Calculated properties

Within PET-OMAD-S (machine-learned potential), PdSn2 (space group Fm-3m, no. 225) is found to have a cell volume per atom of 22.3 Å³ per atom. In the lab, PdSn2 (I41/acd) shows a volume of 21.37 Å³/atom (diffraction).
Within MACE-MPA-0 (machine-learned potential), ordered YSc0.5In0.5N2 (space group Pmmm, no. 47) (at 5 GPa) is found to have a cell volume per atom of 13.2 Å³ per atom.
Within revPBE0, AlScIn2N4 (space group Cmmm) is found to have a cell volume per atom of 11.4 Å³ per atom.
Within r2SCAN, Cs3F6Ga (space group P-1, no. 2) is found to have a cell volume per atom of 20.7 Å³ per atom. As measured, Cs3F6Ga (Fm-3m) has a volume of 21.08 Å³/atom (diffraction).
CoF6Ir (space group R-3, no. 148) (at 3 GPa) was studied in r2SCAN, where its cell volume per atom equals 11.5 Å³ per atom.
Within r2SCAN, Ti4Si3Ge (space group Cmmm) is found to have a cell volume per atom of 14.8 Å³ per atom.
AsB3N2 (space group I-4m2, no. 119) (+2.25% uniaxial strain along [110]) was studied in GFN1-xTB (tight binding), where its cell volume per atom equals 8.3 Å³ per atom.
Within HSE06, NNb2 (space group P6_3/mmc, no. 194) is found to have a cell volume per atom of 13.4 Å³ per atom.
Within r2SCAN, LaO6Sr2Ta (space group R-3, no. 148) is found to have a cell volume per atom of 15.2 Å³ per atom.
Within vdW-DF2, EuMn2Sb2 (space group P3m1) is found to have a cell volume per atom of 28.5 Å³ per atom. When EuMn2Sb2 (P-3m1) is measured, the volume is 27.71 Å³/atom (diffraction).
Heusler Co2MnSb (space group Fm-3m, no. 225) (at 6 GPa) was studied in SCAN+rVV10, where its cell volume per atom equals 12.8 Å³ per atom.
Within GFN1-xTB (tight binding), Cu3AgCl4 (space group I-42m) is found to have a cell volume per atom of 22.2 Å³ per atom.
Within HSE06, Pb5S6Sr (space group C2/m, no. 12) (at 1.5 GPa) is found to have a cell volume per atom of 26.1 Å³ per atom.
Within r2SCAN, HfO4Sn (space group Pnc2, no. 30) is found to have a cell volume per atom of 12.1 Å³ per atom.
Within r2SCAN, InLiS2 (space group P3m1, no. 156) is found to have a cell volume per atom of 20.4 Å³ per atom. Measurements on InLiS2 (Pna21) find a volume of 22.43 Å³/atom (diffraction).
ScAgW2O8 (space group I-4m2) (at 7.5 GPa) was studied in rev-vdW-DF2, where its cell volume per atom equals 13.0 Å³ per atom.
Within r2SCAN, CSi3 (space group P-6m2, no. 187) (+0.75% biaxial strain in the (0001) plane) is found to have a cell volume per atom of 15.0 Å³ per atom.
Within HSE06, ordered Ba0.25Ca0.75Ge2 (space group R32, no. 155) is found to have a cell volume per atom of 24.9 Å³ per atom.
MoIr3Al2 (space group P4/mmm) was studied in PBEsol, where its cell volume per atom equals 13.7 Å³ per atom.
CuHg2BSe2S2 (space group Pmn21) was studied in SevenNet-l3i5 (machine-learned potential), where its cell volume per atom equals 21.8 Å³ per atom.
Within BEEF-vdW, ordered Ta3Al0.5Ga0.5 (space group Pm-3, no. 200) is found to have a cell volume per atom of 17.6 Å³ per atom.
Mo6Ta (space group R-3m, no. 166) (-1% biaxial strain in the (0001) plane) was studied in HSE06, where its cell volume per atom equals 15.6 Å³ per atom.
Within PBEsol, Al3Cu3NbTa (space group P4mm, no. 99) (+1.5% biaxial strain in the (001) plane) is found to have a cell volume per atom of 14.7 Å³ per atom.
Within bond-order (force field), SC16 AsGa (+0.75% biaxial strain in the (111) plane) is found to have a cell volume per atom of 20.7 Å³ per atom. In experiments on unstrained AsGa (F-43m), the volume is 22.59 Å³/atom (diffraction).